crystal & symmetry & case & functional & remark & result & lab value \\
\hline
ordered Ga0.4Al0.6N & I4/mmm & +2.4% shear strain between [110] and [001] & TASK & - & calculated smallest direct gap 4.134 eV & Ga0.4Al0.6N (alloy, wurtzite, P63mc): band gap = 4.72 eV (film, 295 K, optical transmission) \\
ZrCaK2S4 & P2/m & - & PBEsol & - & calculated smallest direct gap 1.062 eV & - \\
Cd3Zn2STe4 & Cm & -3.6% biaxial strain in the (010) plane & HSE06 & - & calculated smallest direct gap 1.674 eV; E(ε) − E(0) 20.46 meV atom⁻¹; average in-plane stress (tensile positive) -2.990 GPa & - \\
marcasite iron disulfide & Pnnm & +0.75% biaxial strain in the (001) plane & HSE06 & - & calculated smallest direct gap 3.056 eV & - \\
ZrKCs2OF5 & I4mm & - & evGW0@PBEsol & - & calculated smallest direct gap 7.826 eV & - \\
ordered Mg0.8Zn0.2S & R3m & - & HSE06 & - & calculated smallest direct gap 3.886 eV & - \\
PbCaTe2 & R-3m & - & WC & - & calculated smallest direct gap 1.369 eV & - \\
SnCdAg2S4 & Pm & +3% uniaxial strain along [100] & HSE12s & - & calculated smallest direct gap 0.551 eV & - \\
CNH6F & R3m & +0.5% biaxial strain in the (0001) plane & TM & - & calculated smallest direct gap 6.412 eV & - \\
CdPb3S2Se2 & R3m & - & r²SCANh+SOC & - & calculated smallest direct gap 0.987 eV & - \\
Zn4NaAs3 & R-3m & - & HSE06 & doubtful & calculated smallest direct gap 0.712 eV & - \\
Ge8S3SeTe4 & R-3m & - & r²SCANh & - & calculated smallest direct gap 0.578 eV & - \\
GeTiO4 & Pmmm & - & revTPSS & - & calculated smallest direct gap 1.577 eV & - \\
Ca2SbI & R-3m & on the lattice of Pb2SbI & HSE06 & - & calculated smallest direct gap 2.128 eV & - \\
Sn4S2SeTe & P4mm & on the lattice of Pb4S2SeTe & r2SCAN & - & calculated smallest direct gap 0.358 eV & - \\
tin(II) iodide (SnI2) & R-3m & - & evGW0@r²SCAN & - & calculated smallest direct gap 2.719 eV & SnI2 (layered 2H-PbI2 type (1T) monolayer, P-3m1): band gap = 2.94 eV (monolayer, film, scanning tunnelling spectroscopy) \\